[optB88-vdW] X2-YSO (No. 15) (remark: doubtful: it includes the strain energy of another functional's geometry): energy of formation = -3.67 eV/atom; vs experiment: formation enthalpy -2868 kJ/mol (high-temperature drop solution calorimetry)
[r²SCAN+D4] K2Te5 (C2/m), Sb substituting for Te (4-fold site), 1 in 20: substitution energy = 0.73 eV
[PBEsol] orthorhombic CoZnSnO4 (No. 74), Co_i× center, 28-atom cell: density of states within about 0.4 eV of the Fermi level = 0.382 states/eV per atom, spin polarisation near the Fermi level = -86.14 %, net spin moment of the cell = 13.36 μB, largest spin moment on one atom = 2.373 μB
[HSE06] orthorhombic MgNiIn (No. 62) (remark: doubtful: it includes the strain energy of another functional's geometry): energy of formation = -0.21 eV/atom